Calculated properties

Within PBEsol, IrCo$_6$Ni$_5$ [Cmmm] is found to have a softest optical mode frequency at q = 0 (negative if unstable) of 134.1 cm^-1.

Within HSE06+D3(BJ), C$_{22}$H$_{14}$N$_2$O$_2$S [C2/c] ((100) biaxial strain, ε = +0.8%) (remark: doubtful) is found to have an average electron effective mass of 3.73 m_0.

hexachlorobenzene (C$_6$Cl$_6$) was studied in r2SCAN+D3(BJ), where its mean atomic volume equals 18.9 A^3/atom.

ordered Cs$_{0.5}$Rb$_{1.5}$PF$_5$ [Pmm2] was studied in PET-MAD-S 1.6 (machine-learned potential), where its softest optical mode frequency at q = 0 (negative if unstable) equals 47.87 cm^-1.

Within r²SCAN, C$_{48}$H$_{20}$Cl$_4$ [P$\bar{1}$] is found to have a computed direct band gap of 2.296 eV.

Pd$_6$CoAl$_2$ [Fmmm] was studied in vdW-DF-C09, where its DOS near E$_F$ (about ±0.2 eV) equals 0.873 states/eV per atom, its spin polarization ratio near the Fermi energy equals -62.17 % and its maximum local spin moment equals 1.673 μB.

Within HSE06+D3, C$_6$H$_6$N$_4$O$_2$ [P$\bar{1}$] ((001) biaxial strain, ε = -1.5%) is found to have a longest N bond length in the first coordination shell of 1.332 Å and a strain perpendicular to the (001) plane of 1.550 %.

Within r²SCAN, WNi$_3$ [Pm$\bar{3}$n] is found to have a mean atomic volume of 11.8 A^3/atom.

Within r²SCAN, ordered GaP$_{0.25}$As$_{0.75}$ [Amm2] is found to have a mean atomic volume of 22.1 A^3/atom.

rhombohedral perovskite BiAlO$_3$ ((10$\bar{1}$0) biaxial strain, ε = +2%) was studied in evGW0@PBEsol, where its computed direct band gap equals 4.037 eV.

Within PBEsol+SOC, FeRhPdMn [I$\bar{4}$m2] (under 9 GPa pressure) is found to have a DOS near E$_F$ (about ±0.2 eV) of 0.807 states/eV per atom, a maximum local spin moment of 3.095 μB and a largest absolute orbital contribution to an atom's magnetic moment of 0.077 μB.

Within mBJ, ordered Ga$_{0.4}$Al$_{0.6}$N [Imm2] ([001]–[100] shear strain: +4.5%) is found to have a computed band-gap energy of 4.05 eV. Measurements on Ga0.4Al0.6N (alloy, wurtzite, P63mc) find a band gap of 4.72 eV (film, 295 K, optical transmission).

Within TASK, C$_{17}$H$_{22}$B$_{10}$ [P$\bar{1}$] (under 2 GPa pressure) is found to have a computed direct band gap of 2.404 eV.

Within PBEsol, InGa$_3$Al$_2$N$_6$ [C222] ((001) biaxial strain, ε = -2%) is found to have a mean atomic volume of 11.5 A^3/atom.

Ca$_3$N$_2$ [P6$_3$/mmc] was studied in evGW@r2SCAN, where its computed band-gap energy equals 1.71 eV. When Ca3N2 (α, anti-bixbyite, Ia-3) is measured, the band gap is 1.55 eV.

Within r²SCAN, Hf$_2$Fe$_2$Zn [Immm] is found to have a mean atomic volume of 15.4 A^3/atom.